When intermetallic AuCuIn$_2$ (P3m1, #156) is calculated with WC (remark: doubtful: it includes the strain energy of another functional's geometry), the formation energy is 0.08 eV per atom.
Measurements on InAs0.50Sb0.50 (alloy, zinc blende, F-43m) find a band gap of 0.11 eV (film, 5 K, magneto-infrared transmission). We ran HSE on In2AsSb (F-43m) and found that its computed band gap is 0.00 eV.
When CrCo7 (P4/mmm) (+3% biaxial strain in the (001) plane, other dimensions held) is calculated with r²SCAN, the density of states within about 0.2 eV of the Fermi level is 0.843 states/eV per atom, the spin polarisation near the Fermi level is -0.03 % and the largest spin moment on one atom is 2.871 μB.
We ran r²SCAN on CaIrPtSn$_4$Sr (Amm2, #38) (+1% biaxial strain in the (001) plane) and found that its density of states within about 0.2 eV of the Fermi level is 0.372 states/eV per atom, its energy relative to the unstrained cell is 2.557 meV/atom and its mean in-plane stress, positive in tension is 1.655 GPa.
When As$_2$Na$_6$O$_{12}$Rb$_3$Sb (I222, #23) is calculated with GGA-PBEsol, the volume is 16.2 Å³ per atom.
We ran LDA on the potassium sodium yttrium chloride KNa$_2$YCl$_6$ (R3, #146) (remark: doubtful) and found that its hole mass (harmonic mean over directions) is 5.157 m_e.
When intermetallic Y$_5$LiIn$_4$ (P4/mmm, #123) (at 4 GPa) is calculated with HSE, the density of states within about 0.2 eV of the Fermi level is 0.368 states/eV per atom.
We ran vdW-DF3-opt2 on Ge3Bi2Te6 (R-3m) (+5.4% shear strain between [1-100] and [0001]) (remark: doubtful) and found that its hole mass (harmonic mean over directions) is 0.166 m_e.
We ran HSE on NbHfPt2Te8 (C2/m) and found that its computed band gap is 0.00 eV.
We ran r2SCAN+D3(BJ) on As$_6$BGa$_2$Sb$_3$ (P3m1, #156) and found that its formation energy is 0.08 eV per atom.
When intermetallic TaCrPt$_6$ (P$\bar{6}$m2, #187) is calculated with r²SCAN (remark: doubtful: two programs disagree under PBEsol), the formation energy is -0.52 eV per atom.
When AlGaMgS$_3$Se (Cm, #8) is calculated with HSE, the volume is 23.0 Å³ per atom.
When CsH$_2$O$_8$P$_2$Sc (P2$_1$/c, #14) (+4.5% uniaxial strain along [100]) is calculated with TASK, the electron effective mass is 5.51 electron masses.
When LiSr2AgP2 (Pmmn) is calculated with r²SCAN, the volume is 22.8 Å³ per atom.
We ran TPSS on intermetallic HfScAl (P6$_3$/mmc, #194) and found that its formation energy is -0.22 eV per atom.
When ordered GaTe$_{0.5}$Se$_{0.5}$ (Ima2, #46) (+3% biaxial strain in the (001) plane, other dimensions held) is calculated with GGA-PBEsol, the energy relative to the unstrained cell is 10.12 meV/atom and the mean in-plane stress, positive in tension is 2.107 GPa.